Computed values

Calculations on Cd$_3$Sn [R-3m, no. 166] with r²SCAN yield an atomic volume of 23.4 Å^3/atom. With r²SCAN, we obtain for SnO$_2$ [Pbcn, no. 60] an atomic volume of 12.0 Å^3/atom. When SnO2 (P42/mnm) is measured, the volume is 11.97 Å³/atom (diffraction). With LDA, we obtain for YPt2Be2 [I4/mmm] an atomic volume of 14.4 Å^3/atom. Calculations on HfGeTe [P4/nmm, no. 129] with r2SCAN+D4 yield an atomic volume of 21.2 Å^3/atom. Experimentally, it has a volume of 21.22 Å³/atom (diffraction). With r2SCAN+U, we obtain for CoVO$_4$ [P4$_3$, no. 78] an atomic volume of 9.3 Å^3/atom. Calculations on MnCo$_6$As$_4$ [P-6m2, no. 187] with r²SCAN yield an atomic volume of 12.6 Å^3/atom. Calculations on W$_5$B$_2$C$_4$ [P6$_3$/mmc, no. 194] with r²SCAN yield an atomic volume of 10.2 Å^3/atom. With HSE06, we obtain for MoGeAs [C2/m, no. 12] an atomic volume of 16.5 Å^3/atom. With r²SCAN, we obtain for Co$_3$GeSi$_5$ [P-3m1, no. 164] an atomic volume of 12.8 Å^3/atom. With r²SCAN, we obtain for RaHg [Cmcm, no. 63] an atomic volume of 41.3 Å^3/atom. With r²SCAN, we obtain for BaSr$_2$HgHf$_2$Zr$_2$O$_{12}$ [C2, no. 5] an atomic volume of 13.8 Å^3/atom. Calculations on spinel Co$_2$SiO$_4$ with r²SCAN yield an atomic volume of 9.6 Å^3/atom. Measurements on Co2SiO4 (Pnma) find a volume of 10.56 Å³/atom (diffraction). Calculations on LuBiCl$_6$ [C2, no. 5] with PBEsol yield an atomic volume of 32.5 Å^3/atom. Calculations on Ti$_2$TaMoC$_4$ [P2/m, no. 10] with PBEsol yield an atomic volume of 10.2 Å^3/atom. With r²SCAN, we obtain for CaTiV$_2$O$_8$ [P2$_1$/m, no. 11] an atomic volume of 12.7 Å^3/atom. Calculations on Hf$_2$CN [R-3m, no. 166] with r²SCAN yield an atomic volume of 12.0 Å^3/atom. Calculations on Mg$_3$InB$_4$ [P-6m2, no. 187] with r²SCAN yield an atomic volume of 12.6 Å^3/atom. Calculations on SiTe$_2$ [Fdd2, no. 43] with HSE06 yield an atomic volume of 40.0 Å^3/atom. With r²SCAN, we obtain for RuBe2Si [Fm-3m] an atomic volume of 10.3 Å^3/atom. With r²SCAN, we obtain for Ni$_{10}$Ge$_2$SbO$_{16}$ [R-3m, no. 166] an atomic volume of 10.1 Å^3/atom. Calculations on Mg4VS5 [I4/m] with r2SCAN+rVV10 yield an atomic volume of 17.2 Å^3/atom. Calculations on Al$_4$Ge [R-3m, no. 166] with r²SCAN yield an atomic volume of 16.4 Å^3/atom. Calculations on AlN [P6$_3$mc, no. 186] with r²SCAN yield an atomic volume of 15.4 Å^3/atom. With r²SCAN, we obtain for TlSc2PS2 [P-3m1] an atomic volume of 21.8 Å^3/atom.